compound & space group & system & functional & remark & V/N [Å³ per atom] & expt. \\
\hline
KO$_3$Cl phase II & R3m & - & DFT (PBEsol) & - & 16.2 & KO3Cl (P21/m): volume 17.05 Å³/atom (diffraction) \\
monoclinic Mn$_3$SSe$_2$ & C2/m & +4.5% (010) biaxial strain & DFT (PBEsol) & - & 18.7 & - \\
tungstenite (WS$_2$) & P6$_3$/mmc & -1.5% uniaxial deformation along [11-20] & GFN1-xTB (tight binding) & doubtful: it relaxed to a cell whose proportions differ from the given one's by over 8% & 16.9 & unstrained WS2 (P63/mmc): volume 17.68 Å³/atom (diffraction) \\
tetragonal Eu$_2$STe & P4/mmm & -1% uniaxial deformation along [001] & MACE-MPA-0 (machine-learned potential) & - & 30.3 & - \\